Computed values

Task: estimate the r2SCAN shifted to the HSE06 gap result for X2-Er2SiO5.
Answer: refractive index n along [010] at λ = 589 nm 1.78, refractive index at 589 nm normal to the bc plane 1.79 and real part of the refractive index for E ∥ c at 589 nm 1.81
In the lab, it shows a refractive index of 1.807 (at 589 nm, least principal value).

Q: What does r2SCAN+rVV10 shifted to the HSE06 gap give for C9H18CoN3OS2 [P-1]?
A: The n (λ = 589 nm, E at 18° to a) is 1.87, the refractive index for 589 nm light polarised at an angle of 38° to the b-axis is 1.92 and the refractive index at 589 nm at 46° to the c axis is 2.14.

Q: What does r2SCAN shifted to the HSE06 gap give for wurtzite MgO [P63mc]?
A: The ordinary index no at 589 nm (E ⊥ c) is 1.65 and the real part of the refractive index for E ∥ c at 589 nm is 1.66.
Measurements on MgO (Fm-3m) find a refractive index of 1.74 (mean index). Measurements on MgO (fcc, Fm-3m) find a refractive index of 1.736 (at 589 nm).

Q: What does r2SCAN+U shifted to the HSE06 gap give for fluor-buergerite (NaFe3Al6Si6O30B3F)?
A: The ordinary index no at 589 nm (E ⊥ c) is 1.73 and the real part of the refractive index for E ∥ c at 589 nm is 1.65.
In experiments on it, the refractive index is 1.735 (buergerite (tourmaline), at 589 nm, in the basal plane) and the refractive index is 1.655 (buergerite, at 589 nm, along c).

Task: estimate the r2SCAN shifted to the HSE06 gap result for IrZr2CaO8 [Cmmm, #65].
Answer: refractive index n along [100] at λ = 589 nm 4.41, refractive index n along [010] at λ = 589 nm 3.83 and real part of the refractive index for E ∥ c at 589 nm 3.04

Task: estimate the r2SCAN+rVV10 shifted to the HSE06 gap result for C28H30N4O14S2 [P-1, #2].
Answer: n (λ = 589 nm, E at 46° to a) 1.61, refractive index for 589 nm light polarised at an angle of 34° to the b-axis 1.78 and refractive index at 589 nm at 25° to the c axis 1.92

Task: estimate the r2SCAN+U+rVV10 shifted to the HSE06 gap result for CrCo2RbCl8 [R-3, #148].
Answer: ordinary index no at 589 nm (E ⊥ c) 1.93 and real part of the refractive index for E ∥ c at 589 nm 1.96

Q: What does r2SCAN+U+rVV10 shifted to the HSE06 gap give for CsCoCl3 [P63/mmc]?
A: The ordinary index no at 589 nm (E ⊥ c) is 1.77 and the real part of the refractive index for E ∥ c at 589 nm is 1.80.
As measured, it has a refractive index of 1.696 (at 589 nm, in the basal plane, grain immersion in white light) and a refractive index of 1.772 (at 589 nm, along c, grain immersion in white light).

Q: What does r2SCAN shifted to the HSE06 gap give for Ti9Na2O19 [C2/m, #12]?
A: The n (λ = 589 nm, E nearly ⊥ bc) is 2.23, the refractive index n along [010] at λ = 589 nm is 2.28 and the refractive index at 589 nm at 6° to the c axis is 2.30.

Task: estimate the r2SCAN shifted to the HSE06 gap result for Dion–Jacobson layered perovskite Ta3Ca2RbO10.
Answer: ordinary index no at 589 nm (E ⊥ c) 1.96 and real part of the refractive index for E ∥ c at 589 nm 2.01

Task: estimate the r2SCAN shifted to the HSE06 gap result for CuSc2P4O14 [P21/c, #14].
Answer: n (λ = 589 nm, E at 6° to a) 1.61, refractive index n along [010] at λ = 589 nm 1.61 and principal refractive index at 589 nm (axis nearly normal to the ab plane) 1.63

Q: What does r2SCAN+rVV10 shifted to the HSE06 gap give for RuLiRbCl6 [P312, #149]?
A: The ordinary index no at 589 nm (E ⊥ c) is 1.43 and the real part of the refractive index for E ∥ c at 589 nm is 1.91.